Simulation summary

Calculations on schreibersite (Fe3P) with PBEsol yield a modulus of elasticity in shear (isotropic) of 90.9 GPa, an E_iso of 238 GPa, an effective isotropic Poisson ratio of 0.311, a C11 of 294 GPa, a C12 of 172 GPa and a C13 of 153 GPa.
Calculations on VLaO4 (P21/c, No. 14) with B3LYP (remark: without LO-TO splitting) yield a highest-frequency Γ mode without LO–TO splitting of 900 cm-1. In experiments on VLaO4 (P21/c), the highest zone-centre phonon is 882 cm⁻¹ (single crystal, polarized Raman).
Calculations on VOCl (Pmmn, No. 59) with BEEF-vdW yield a spin magnetic moment μ_S on the vanadium atom of 1.55 Bohr magnetons. Measurements on it find an ordered moment of 1.3 μB (for V, roughly, at 2 K, by neutron diffraction, on a powder).
With rev-vdW-DF2, we obtain for SrFe2As2 (I4/mmm) a spin magnetic moment μ_S on the iron atom of 1.62 Bohr magnetons. In the lab, SrFe2As2 (I4/mmm) shows an ordered moment of 0.94 μB (for Fe).